Calculated properties

Q: What does r²SCAN give for MgHfZn4 in P6/mmm?
A: The cell volume per atom is 16.5 A^3/atom.

Task: estimate the r²SCAN+D3(BJ)+SOC result for YSAt in P2_1/m, #11.
Answer: average electron effective mass 1.14 m_e

Task: estimate the r²SCAN result for CsC2O2 in C2/m, #12.
Answer: minimum distance from Cs to its nearest neighbors 3.052 Å and largest Cs–ligand distance in the first coordination shell 3.177 Å

Q: What does GGA-PBEsol give for SnPb3S3Se in Pmmm?
A: The G_VRH is 30.94 GPa, the polycrystalline Young's modulus (Hill) is 78.94 GPa, the highest Γ-point phonon frequency of the simulation cell is 202.1 1/cm, the polycrystalline Poisson's ratio ν (Hill average) is 0.276, the longitudinal wave velocity of the polycrystalline aggregate is 3.686 km/s and the vt (polycrystal) is 2.051 km/s.

Task: estimate the DD-PBE0 result for AsTeBr in P6_3mc, #186 (constrained to the AsSeBr lattice).
Answer: calculated Eg (direct) 1.178 eV

Task: estimate the HSE12s result for MgSc2In in Pmmm (remark: without LO-TO splitting).
Answer: top zone-centre optical mode 254 1/cm

Task: estimate the HISS result for NbTiGe in P-62m, #189.
Answer: calculated band-gap energy 0.00 eV

Task: estimate the vdW-DF3-opt1 result for Cs3InCl6 in R-3, #148.
Answer: orientationally averaged effective hole mass (harmonic average) 2.735 m_e

Task: estimate the r²SCAN+rVV10 result for Mn3Ga2Al in Cmmm, #65.
Answer: cell volume per atom 13.3 A^3/atom

Q: What does MACE-MPA-0 (machine-learned potential) give for Ba2LuAsO6 in Fm-3m, #225?
A: The bulk modulus B is 139 GPa.

Q: What does r²SCAN give for CaScGe2 in Amm2, #38 (constrained to the YScGe2 lattice)?
A: The λep is 0.509 and the electronic mean free path ℓ at room temperature is 4.322 nm.

Task: estimate the PET-OMAD-S (machine-learned potential) result for Li2InO2F in P-3m1, #164.
Answer: G_VRH 42.41 GPa, polycrystalline Young's modulus (Hill) 108.5 GPa, C11 194.3 GPa, C12 72.06 GPa, C13 26.89 GPa and C33 127.3 GPa

Q: What does GGA-PBEsol give for La2N in P4/mmm, #123?
A: The lowest optical phonon frequency at Γ (imaginary shown as negative) is 91.42 1/cm, the e-ph resistivity at room temperature (I ∥ ab) is 32.73 μΩ·cm, the phonon-limited resistivity along the c axis at room temperature is 45.93 μΩ·cm, the λep is 0.820 and the electronic mean free path ℓ at room temperature is 3.515 nm.

Task: estimate the r²SCAN+rVV10 result for SnAs (tin arsenide) in C2/m, #12.
Answer: cell volume per atom 27.9 A^3/atom

Task: estimate the OFR2 result for Ca2AgAl7 in P-4m2, #115.
Answer: cell volume per atom 20.4 A^3/atom

Task: estimate the LDA result for ordered SnS0.4Se0.4Te0.2 in R3m, #160 (+2.4% equibiaxial strain in (10-10), other strain components zero) (remark: doubtful: the cells may differ in a second way, such as a distortion that only some of them made, so their differences needn't come from the stated change).
Answer: calculated Eg (direct) 0.397 eV

Task: estimate the r²SCAN result for MgZnAl in Imma, #74.
Answer: E_f -0.06 eV per atom

Q: What does GGA-PBEsol give for ZrTiAu in I4mm, #107?
A: The C13 is 121.1 GPa, the C33 is 180.8 GPa, the C44 is 72.73 GPa, the polycrystalline Poisson's ratio ν (Hill average) is 0.334, the longitudinal wave velocity of the polycrystalline aggregate is 4.546 km/s and the vt (polycrystal) is 2.268 km/s.

Task: estimate the LDA+SOC result for CoPdNi2 in R3m, #160 (+2.4% equibiaxial strain in (0001)).
Answer: magnetic moment per atom 0.84 μB per atom

Q: What does HSE give for corundum-type gallium(III) oxide?
A: The cell volume per atom is 9.6 A^3/atom.
As measured, Ga2O3 (C2/m) has a volume of 10.44 Å³/atom (273 K, diffraction).

Task: estimate the DD-r²SCANH result for HfSn2S6 in R-3, #148.
Answer: calculated band-gap energy 1.82 eV

Task: estimate the HLE17 result for Mg3Hg2Se5 in R3m.
Answer: orientationally averaged effective hole mass (harmonic average) 0.355 m_e

Q: What does TASK give for Na2CaSnSTe3 in Cm, #8 (+3% equibiaxial strain in (100), other strain components zero)?
A: The calculated band-gap energy is 1.97 eV.

Task: estimate the PET-OMAD-S (machine-learned potential) result for Sc2MoAl3 in R-3m, #166.
Answer: E_f -0.40 eV per atom

Task: estimate the LDA result for Hf5Pd in P4/mmm.
Answer: electronic density of states near the Fermi level (within about 0.2 eV) 1.019 states/eV per atom

Q: What does r²SCAN+rVV10+SOC give for Y5SbP4 in Immm (+6.75% shear strain between [010] and [001])?
A: The electronic density of states near the Fermi level (within about 0.2 eV) is 0.106 states/eV per atom.

Task: estimate the HSE result for AuRhCuZn in F-43m.
Answer: calculated band-gap energy 0.00 eV

Task: estimate the WC result for Ni2AuCu in Cmmm, #65.
Answer: calculated band-gap energy 0.00 eV

Q: What does HSE give for Ru2Co3Ag in P4/mmm (remark: doubtful: it relaxed to a cell whose proportions differ from the given one's by over 8%)?
A: The electronic density of states near the Fermi level (within about 0.2 eV) is 0.328 states/eV per atom, the spin polarization near the Fermi level is -22.48 %, the G_VRH is 61.81 GPa, the polycrystalline Young's modulus (Hill) is 163.2 GPa, the C11 is 268.3 GPa and the C12 is 66.40 GPa.

Q: What does MACE-MPA-0 (machine-learned potential) give for ordered TiTaSe0.75S0.25 in I4mm, #107 (remark: doubtful: it includes the strain energy of another functional's geometry)?
A: The E_f is -0.79 eV per atom.

Q: What does HSE06+BSE give for ordered NaBr0.5Cl0.5 in P4/mmm, #123 (superlattice with 1/1 periodicity)?
A: The BSE refractive index at 589 nm is 1.854.

Q: What does r²SCAN+rVV10 give for AgCuO2 in Pmmm?
A: The electronic density of states near the Fermi level (within about 0.2 eV) is 0.493 states/eV per atom and the average electron speed at the Fermi level is 3.095 10⁵ m/s.